Simulation summary

GGA-PBEsol predicts that beta-CuAlO$_2$ (biaxially strained by +1% in the (010) plane) has a conduction-band effective mass of 0.66 m_0.
GGA-PBEsol gives delta-WN in P-6m2 (-0.8% uniaxial strain along [1-100]) a calculated electronic band gap of 0.00 eV.
In the lab, unstrained BaCd2P2 (P-3m1) shows a band gap of 1.46 eV (powder, photoluminescence). HSE06@PBE predicts that trigonal BaCd$_2$P$_2$ in P$\bar{3}$m1 (biaxially strained by -1.6% in the (0001) plane) has a calculated E$_g$^dir of 1.400 eV.
GW (G0W0 from PBE) gives orthorhombic K$_2$PtSeS in Pmmm a calculated E$_g$^dir of 3.079 eV.
GGA-PBEsol predicts that monoclinic YSc$_2$InN$_4$ in P2/m (+0.5% [001] uniaxial strain) has a mean atomic volume of 12.4 A^3/atom.
GGA-PBEsol gives orthorhombic Ag$_3$Cu$_2$NiPb$_2$ in Amm2 a calculated electronic band gap of 0.00 eV.
HSE06@PBE gives tetragonal Ba$_4$Hf$_3$ZrO$_{10}$S$_2$ in P4mm (biaxially strained by -1% in the (001) plane) a calculated E$_g$^dir of 3.695 eV.
As measured, unstrained BaFBr (P4/nmm) has a volume of 25.20 Å³/atom (diffraction). GGA-PBE gives matlockite-type BaFBr in P4/nmm (+2.4% [110] uniaxial strain) a mean atomic volume of 26.3 A^3/atom.